Simulation summary

Task: estimate the HSE result for BeZn17Te18 (R3m, #160).
Answer: lattice parameter a 12.95 Å and unit-cell parameter c 21.29 Å

Task: estimate the GGA-PBEsol result for SnGeSe4 (P-42c) (remark: without LO-TO splitting).
Answer: ω_max(Γ) 301 1/cm

Task: estimate the HSE result for the (100) surface of Cd4ZnSeTe4 (I-4m2) (9.0 Å film).
Answer: specific surface energy 0.24 J m⁻²

Q: What does rMS-RPBEl give for the Ga2Al2AsSb3(010) surface (Cm, #8) (8.5 Å thick) (remark: doubtful: it includes the strain energy of another functional's geometry)?
A: The specific surface energy is 0.49 J m⁻².

Task: estimate the r²SCAN result for the (001) surface of MgV2O6 (C2/c) (8.1 Å film).
Answer: specific surface energy 0.92 J m⁻²

Task: estimate the r²SCAN result for barium vanadium trisulfide (BaVS3) (C2221, #20).
Answer: atomic volume 22.4 Å³ per atom
In the lab, it shows a volume of 21.73 Å³/atom (diffraction).

Q: What does SOGGA give for a two-dimensional structure of InPbClI2 (Cmcm, #63) (3 ML)?
A: The conduction-band effective mass is 0.44 m₀.

Q: What does r²SCAN give for TaMo5Mn2Ru4 (I4mm)?
A: The calculated density is 11.34 g/cm³, the mean distance to the closest neighbouring atom is 2.624 Å, the lattice parameter a is 4.061 Å, the unit-cell parameter c is 20.87 Å, the average distance d_avg from Ta to the 14 nearest atoms is 2.836 Å and the average distance d_avg from Mo to the 14 nearest atoms is 2.848 Å.

Q: What does r2SCAN+D3(BJ)+SOC give for sodium incorporated on the hafnium sublattice in Hf2ZrIr9 (P4/mmm, #123) (1-in-4 replacement)?
A: The density of states within about 0.4 eV of the Fermi energy is 0.791 states/eV per atom.

Q: What does HISS give for phosphorus incorporated on the sulfur sublattice (site 6 of 6) in NbSnS3Se (P3m1, #156) (1-in-18 replacement)?
A: The density of states within about 0.4 eV of the Fermi energy is 0.277 states/eV per atom.

Task: estimate the GGA-PBEsol result for Ba4Zn2In (R-3m, #166).
Answer: atomic volume 37.7 Å³ per atom

Task: estimate the r²SCAN result for a neutral tantalum-site vacancy (next to 2 Au and 12 Ta) in Ta3Au2 (I4/mmm, #139) (Ta-rich case, periodic cell with 25 atoms).
Answer: E_f 3.21 eV

Task: estimate the r2SCAN+SOC result for the Au3Ag2(110) surface (I4/mmm, #139) (4.0 Å thick).
Answer: calculated VBM–CBM gap 0.00 eV

Task: estimate the r²SCAN result for neutral osmium on the uranium site in UOs3B2 (P6/mmm, #191) (36-site supercell).
Answer: density of states within about 0.4 eV of the Fermi energy 0.464 states/eV per atom, spin polarization near the Fermi level 17.43 %, M_tot per cell 4.211 Bohr magnetons and maximum site-projected spin moment 1.282 Bohr magnetons

Task: estimate the HSE result for the (10-11) surface of Co2Sb3 (R-3c) (10.5 Å film) (remark: doubtful: it includes the strain energy of another functional's geometry).
Answer: specific surface energy 1.33 J m⁻²

Q: What does optPBE-vdW give for Ti2MoSeTe5 (Cm, #8)?
A: The density of states within about 0.4 eV of the Fermi energy is 0.798 states/eV per atom.

Q: What does GGA-PBEsol give for neutral iridium on the copper site in Ir3Cu (P4/mmm, #123) (Cu-rich case, periodic cell with 32 atoms)?
A: The E_f is 0.23 eV.

Q: What does r²SCAN give for the Au8Ag(110) surface (I4/mmm, #139) (6.1 Å thick)?
A: The mean distance to the closest neighbouring atom is 2.870 Å, the geometric slab thickness excluding atomic radii is 4.040 Å and the shortest interatomic distance is 2.867 Å.

Q: What does GGA-PBEsol give for tungsten incorporated on the platinum sublattice in pyrite-type platinum dinitride (1-in-8 replacement)?
A: The substitutional energy is 1.38 eV.

Q: What does MACE-MPA-0 (machine-learned potential) give for the Ag3Cd2BiO6(010) surface (C2/m, #12) (10.1 Å thick)?
A: The specific surface energy is 0.49 J m⁻².

Task: estimate the MS1 result for the Sc3Pd2(100) surface (P4/mbm, #127) (10.9 Å thick) (remark: doubtful: it includes the strain energy of another functional's geometry).
Answer: specific surface energy 1.52 J m⁻²

Q: What does GGA-PBEsol give for SrPd2Au4 (I4/mmm, #139)?
A: The B_0 is 128 GPa.

Q: What does GGA-PBEsol give for the (100) facet of calcium fluorotitanate (CaTiF6) (C2/m, #12) (8.2 Å thick)?
A: The specific surface energy is 0.25 J m⁻².

Task: estimate the PET-OMat-S (machine-learned potential) result for a neutral Ni vacancy in Y5Ni2As (Fmmm) (32-atom cell, from the pure elements).
Answer: E_f 1.47 eV

Q: What does HSEsol give for the ZnVO3(001) surface (Pnma, #62) (5.0 Å thick)?
A: The calculated VBM–CBM gap is 2.38 eV.

Task: estimate the HSE result for the MgZn2Se2Te(010) surface (Cm, #8) (4.2 Å thick).
Answer: VBM depth below vacuum 6.44 eV

Q: What does HSEsol give for the Ti5Mo(110) surface (P-1, #2) (10.5 Å thick)?
A: The calculated VBM–CBM gap is 0.00 eV.

Q: What does SCAN+rVV10 give for the (0001) surface of V2Mo2Al3 (R-3m) (6.1 Å film) (remark: doubtful: it includes the strain energy of another functional's geometry)?
A: The specific surface energy is 2.45 J m⁻².

Task: estimate the HSE result for Sc3Pd2Cu (P-3m1, #164) (remark: doubtful: it includes the strain energy of another functional's geometry).
Answer: E_f -0.80 eV atom⁻¹

Task: estimate the r²SCAN result for scandium orthovanadate (ScVO4) (P2/c, #13).
Answer: atomic volume 10.2 Å³ per atom
Experiment gives ScVO4 (I41/amd) a volume of 11.72 Å³/atom (diffraction).

Task: estimate the SevenNet-l3i5 (machine-learned potential) result for AcLaTl2Te2Se2 (P2/m, #10).
Answer: E_f -1.29 eV atom⁻¹

Q: What does r2SCAN-L give for vanadium(IV) oxide(R)?
A: The density of states within about 0.2 eV of the Fermi energy is 0.495 states/eV per atom, the spin polarization near the Fermi level is 99.95 % and the maximum site-projected spin moment is 1.077 Bohr magnetons.